{"formula": "tetragonal Mn₂YbGe₂", "sg": "#139", "case": "(001) in-plane biaxial strain of -1.6%", "xc": "DFT (PBEsol)", "remark": "not the ground state", "average volume per atom [Å³/atom]": 16, "experiment": "unstrained Mn2YbGe2 (I4/mmm): volume = 17.89 Å³/atom (diffraction)"}
{"formula": "trigonal Ni₂Co₃", "sg": "#164", "xc": "PET-OMat-S (machine-learned potential)", "E_form [eV per atom]": 0.0}
{"formula": "BaSr4SnS6", "sg": "C2/m", "xc": "PET-MAD-S 1.6 (machine-learned potential)", "E_form [eV per atom]": -2.1}
{"formula": "ZrTaW2C4", "sg": "C2/m", "xc": "DFT (PBEsol)", "E_form [eV per atom]": -0.4}
{"formula": "rhombohedral BiCaBaBr", "sg": "#166", "case": "with the lattice vectors of BaCaSbBr", "xc": "DFT (r2SCAN)", "me* [m₀]": 0.68}
{"formula": "Li2GeI4", "sg": "I4/mmm", "xc": "hybrid DFT (HSE06)", "computed min. direct gap [eV]": 1.272, "hole effective mass (harmonic mean over directions) [m₀]": 0.149}
{"formula": "monoclinic Nb₂PdS₆", "sg": "#12", "xc": "r2SCAN+rVV10", "computed bandgap energy [eV]": 0.0}
{"formula": "MgVO3", "sg": "Cmcm", "case": "-3% biaxial strain in the (010) plane", "xc": "LDA+U", "net spin moment [μB per atom]": 0.2}
{"formula": "hexagonal Bi₂Ge₃O₉", "sg": "#176", "case": "(112̄0) in-plane biaxial strain of -2.4%", "xc": "PET-OMAD-S+D3(BJ) (machine-learned potential)", "total energy per atom referenced to zero strain [meV atom⁻¹]": 6.710, "average in-plane normal stress (+ tensile, − compressive) [GPa]": -3.147}
{"formula": "hexagonal SnNi₂Sb", "sg": "#187", "case": "(112̄0) in-plane biaxial strain of +1.5%", "xc": "MS1", "computed bandgap energy [eV]": 0.0}
{"formula": "tetragonal Ni₂PdPtMn₂", "sg": "#123", "case": "under 4 GPa", "xc": "DFT-LDA", "remark": "doubtful", "MAE per atom (> 0 for easy axis) [meV atom⁻¹]": 0.318, "K_MCA (> 0 for an easy axis) [MJ/m³]": 4.220}
{"formula": "monoclinic H₈NC₃Cl", "sg": "#14", "case": "uniaxial [010] strain of +1.2%", "xc": "DFT (PBEsol)", "computed bandgap energy [eV]": 5.6}
{"formula": "trigonal ordered AgCl₀.₅I₀.₅", "sg": "#156", "case": "uniaxial [112̄0] strain of +1%", "xc": "GFN1-xTB (tight binding)", "average volume per atom [Å³/atom]": 32}
{"formula": "monoclinic CuIr₂Zr₂", "sg": "#15", "xc": "hybrid DFT (HSE06)", "remark": "doubtful: it relaxed to a cell whose proportions differ from the given one's by over 8%", "electronic DOS in a window of about ±0.2 eV centered on the Fermi energy [states/eV per atom]": 0.612}
{"formula": "monoclinic FeCaOTe", "sg": "#11", "case": "(001) in-plane biaxial strain of +2%", "xc": "DFT (PBEsol)", "average volume per atom [Å³/atom]": 20}
{"formula": "rhombohedral Pb₅Au₂", "sg": "#166", "xc": "DFT (r2SCAN)", "elastic stiffness constant C33 [GPa]": 53.02, "elastic stiffness constant C44 [GPa]": 14.81, "Poisson's ratio (Voigt–Reuss–Hill average)": 0.442, "aggregate compressional wave velocity VP [km s⁻¹]": 2.293, "transverse sound velocity vt of the polycrystalline aggregate [km s⁻¹]": 0.740, "Debye temperature from elastic constants [K]": 81.42}
{"formula": "hexagonal InScS₂", "sg": "#194", "case": "(101̄0) in-plane biaxial strain of -1%", "xc": "r2SCAN+rVV10+SOC", "hole effective mass (harmonic mean over directions) [m₀]": 0.276, "total energy per atom referenced to zero strain [meV atom⁻¹]": 1.670, "average in-plane normal stress (+ tensile, − compressive) [GPa]": -1.228}
{"formula": "PbGeSi4N8", "sg": "I-4", "case": "+3% shear strain between [100] and [001]", "xc": "hybrid DFT (HSE06)", "computed bandgap energy [eV]": 3.3}
{"formula": "HgGaSe2", "sg": "I4/mcm", "case": "at 4 GPa", "xc": "DFT (r2SCAN)", "computed bandgap energy [eV]": 0.0}
{"formula": "ZrPtNi3Pd", "sg": "Cc", "xc": "BEEF-vdW", "remark": "doubtful: it includes the strain energy of another functional's geometry", "ΔE vs. R3m order [meV atom⁻¹]": -3.288}
{"formula": "Sc4RhCo3", "sg": "P4/mmm", "xc": "DFT (r2SCAN)", "average volume per atom [Å³/atom]": 15}
{"formula": "Ti3C2Si", "sg": "P63/mmc", "case": "+2.25% shear strain between [11-20] and [0001]", "xc": "TASK", "computed bandgap energy [eV]": 0.0, "experiment": "unstrained Ti3C2Si (P63/mmc): band gap = 0 eV (a metal, no gap)"}
{"formula": "tetragonal Ir₂MoCd", "sg": "#123", "xc": "optB88-vdW", "computed bandgap energy [eV]": 0.0}
{"formula": "CsNaMgPb", "sg": "Ama2", "xc": "r2SCAN+rVV10", "remark": "doubtful: the average over energy may be far from the value at the Fermi level itself, and can even change the other way", "electronic DOS in a window of about ±0.2 eV centered on the Fermi energy [states/eV per atom]": 0.310}
{"formula": "C15 Co₂Nb", "sg": "#227", "xc": "PET-OMat-S (machine-learned potential)", "bulk elastic modulus [GPa]": 202}
{"formula": "triclinic C₁₄H₁₂Br₄", "sg": "#2", "case": "under 1 GPa", "xc": "r2SCAN+D3(BJ)", "hole effective mass (harmonic mean over directions) [m₀]": 1.453}
{"formula": "orthorhombic AuPd₂V", "sg": "#63", "xc": "HISS", "remark": "not the ground state", "net spin moment [μB per atom]": 0.7}
{"formula": "α-PbO", "sg": "#129", "case": "[100]–[001] shear strain: +2.25%", "xc": "vdW-DF-cx", "computed bandgap energy [eV]": 1.2, "experiment": "unstrained PbO (tetragonal, P4/nmm): band gap = 1.9 eV (indirect)"}
{"formula": "monoclinic ordered AuI₂Br₀.₅Cl₀.₅", "sg": "#6", "xc": "DFT (r2SCAN)", "remark": "doubtful", "hole effective mass (harmonic mean over directions) [m₀]": 0.709}
{"formula": "tetragonal ZrNCl", "sg": "#129", "xc": "hybrid DFT (HSE06)", "computed min. direct gap [eV]": 3.501, "experiment": "ZrNCl (R-3m): smallest direct gap = 3.4 eV (at an unstated temperature, by optical absorption)"}
{"formula": "monoclinic Ga₄N₃F₃", "sg": "#8", "xc": "HSE06@PBE", "computed min. direct gap [eV]": 1.969}
{"formula": "Cd4SnSiO8", "sg": "P2/m", "case": "at 6 GPa", "xc": "DFT (PBEsol)", "me* [m₀]": 0.17}